At the optB86b-vdW level, tetragonal copper iron sulfide (I-42d, #122) shows a Fe spin moment of 2.87 Bohr magnetons. In the lab, it shows an ordered moment of 3.57 μB (chalcopyrite, tetragonal, for Fe, 4.2 K, powder neutron diffraction).